1. beta-pyrochlore W2CsO6, biaxially strained by +1% in the (001) plane: SevenNet-0 (machine-learned potential) average volume per atom 16.3 Å3/atom
2. SbFeNi2O6 [R3, rhombohedral], biaxially strained by +1% in the (0001) plane: PET-OMat-S (machine-learned potential) average volume per atom 11.0 Å3/atom
3. RuO2 [Pa-3]: GFN1-xTB (tight binding) average volume per atom 9.7 Å3/atom; vs experimental value: RuO2 (P42/mnm): volume 10.45 Å³/atom (diffraction)
4. Ga4Mn [Im-3m, cubic]: rSCAN average volume per atom 17.2 Å3/atom
5. Al3InCu2 [Fmm2, orthorhombic]: AM05 average volume per atom 15.7 Å3/atom
6. BiCu2Sb [P-6m2, hexagonal]: DFT (PBE) average volume per atom 20.8 Å3/atom
7. Al3GaN4 [Pm, monoclinic]: DFT (r2SCAN) average volume per atom 10.6 Å3/atom
8. GeSi4 [R-3m, rhombohedral], +0.75% strain applied along the [1-100] axis: optB88-vdW average volume per atom 21.1 Å3/atom